| Crystal | Space group | System | lab value | Theory | Remark | Result |
|---|---|---|---|---|---|---|
| PbGeCS | R3m | - | - | rev-vdW-DF2 | - | volume 19 Å³ per atom |
| CuPt-ordered InGaSb2 | - | -2% (0001) biaxial strain | - | DFT (PBEsol) | without LO-TO splitting | highest zone-center phonon frequency 210 cm⁻¹ |
| Cu2ZnSnO4 | P-3m1 | under biaxial strain of -1.5% in the (0001) plane, other dimensions fixed | - | rigid-ion Morse (force field) | - | energy relative to the unstrained cell 4.543 meV/atom; mean in-plane stress, positive in tension -3.808 GPa |
| Co4SiGe3 | R3 | +2% (0001) biaxial strain | - | DFT (PBEsol) | - | volume 12 Å³ per atom |
| CdSiMoO6 | P312 | - | - | DFT (PBEsol) | - | lattice constant a 4.934 Å; lattice constant c 4.788 Å; density 5.469 g/cm³; mean distance to the nearest neighbour 1.863 Å; shortest distance from Cd to its first shell of neighbours 2.312 Å; longest distance from Cd to its first shell of neighbours 2.312 Å |
| δ2-MoN | - | - | - | DFT (PBEsol) | - | density of states within about 0.2 eV of the Fermi level 0.796 states/eV per atom |
| Mn2BiCl | P3m1 | at 1.5 GPa | - | revPBE | - | net magnetic moment 0.0 μB per atom |
| Ni4In3Si3 | Pm | - | - | SevenNet-0 (machine-learned potential) | doubtful: it relaxed to a cell whose proportions differ from the given one's by over 8% | bulk modulus 66 GPa |
| Ga4Al2N3As3 | P3m1 | - | - | r2SCAN meta-GGA | - | lattice constant a 3.598 Å; lattice constant c 17.51 Å; density 5.070 g/cm³; mean distance to the nearest neighbour 2.096 Å; shortest distance from Ga to its first shell of neighbours 1.936 Å; longest distance from Ga to its first shell of neighbours 2.414 Å |
| GaTe | - | isolated sheet, biaxially strained in plane by +3% | - | MACE-MPA-0+D3(BJ) (machine-learned potential) | - | energy relative to the unstrained cell 14.01 meV/atom; mean in-plane stress, positive in tension 1.934 N/m |
| InB3N4 | P-6m2 | - | - | HSE06@PBE | - | calculated band gap 1.5 eV |
| TiWCo3Al3 | P-4m2 | - | - | DFT (PBEsol) | - | volume 13 Å³ per atom |
| PbTiO2Se | P4/mmm | lattice fixed to that of PbTiO2S | - | DFT-LDA | without LO-TO splitting | highest zone-center phonon frequency 404 cm⁻¹ |
| GeSi3 | P-4m2 | +1.2% biaxial strain in the (100) plane | - | DFT (PBEsol) | - | volume 21 Å³ per atom |
| Ce2NiSi3 | P-6m2 | - | - | DFT (PBEsol) | - | formation energy -0.7 eV per atom |
| WS2 | P21/c | - | - | DFT (PBE) | - | density of states within about 0.4 eV of the Fermi level 0.253 states/eV per atom |
| CaPbTi2O6 | P4mm | - | - | SevenNet-l3i5+D3(BJ) (machine-learned potential) | - | volume 12 Å³ per atom |
| zinc-blende AgBr | - | +1.5% (001) biaxial strain | unstrained AgBr (Fm-3m): volume 24.07 Å³/atom (diffraction) | r2SCAN meta-GGA | - | volume 30 Å³ per atom |
| ilmenite-type MnGeO3 | R-3 | +2% uniaxial strain along [0001] | - | DFT (PBE) | - | calculated band gap 1.2 eV |
| NiPdGeSi | Pm | +1% (100) biaxial strain | - | DFT (PBEsol) | - | density of states within about 0.2 eV of the Fermi level 0.271 states/eV per atom; energy relative to the unstrained cell 2.090 meV/atom; mean in-plane stress, positive in tension 2.326 GPa |
| hcp Y | - | at 4.5 gigapascals | - | DFT (PBEsol) | - | density of states within about 0.2 eV of the Fermi level 1.839 states/eV per atom |
| Nb2O5 | Pmmn | - | Nb2O5 (phase not stated): formation enthalpy -462.96 kcal/mol (298 K) | r2SCAN+rVV10 | - | formation energy -2.9 eV per atom |
| Sc2RuFeO6 | R3 | - | - | PET-OMat-S (machine-learned potential) | - | shear modulus (Hill average) 56.31 GPa; Young's modulus (Hill average) 152.5 GPa; elastic constant C11 265.1 GPa; elastic constant C12 145.7 GPa; elastic constant C13 135.1 GPa; elastic constant C33 215.1 GPa |
| W4As3Te2Br3 | Pm | - | - | DFT-LDA | - | density of states within about 0.4 eV of the Fermi level 0.492 states/eV per atom |